Si$_{7}$C$_{4}$Ge$_{3}$ (No. 160) (6 GPa) was studied in rev-vdW-DF2, where its mean atomic volume equals 14 Å^3/atom.

WMo2N3 (P63/mmc) (at 7.5 GPa) was studied in DFT-PBE, where its mean atomic volume equals 10 Å^3/atom.

SnSi$_{7}$C$_{8}$ (No. 156) (under biaxial strain of +2.4% in the (0001) plane) was studied in PET-MAD-S 1.6 (machine-learned potential), where its mean atomic volume equals 12 Å^3/atom.

trigonal Sn2SSeTe2 (P3m1) was studied in r2SCAN+rVV10, where its near-Fermi-level density of states (DOS, window half-width ≈ 0.2 eV) equals 0.408 states/eV per atom.

Within DFT-PBE, MnSe (R-3m) (on the lattice of MnS) is found to have an average nearest-neighbour interatomic distance of 2.566 angstrom and a mean distance d$_{avg}$ of the 6 nearest atoms from the Se site of 2.566 angstrom.

AlBNP (No. 187) was studied in DFT (LDA), where its calculated minimum direct band gap equals 0.945 eV.

Within PET-MAD-S 1.6 (machine-learned potential), Al$_{2}$GaIn$_{2}$N$_{5}$ (No. 160) is found to have a mean atomic volume of 13 Å^3/atom.

Measurements on unstrained WSe2 (P63/mmc) find a volume of 20.26 Å³/atom (diffraction). Within DFT (LDA), 2H-WSe2 (P63/mmc) (+3% biaxial strain in the (0001) plane) is found to have a mean atomic volume of 20 Å^3/atom.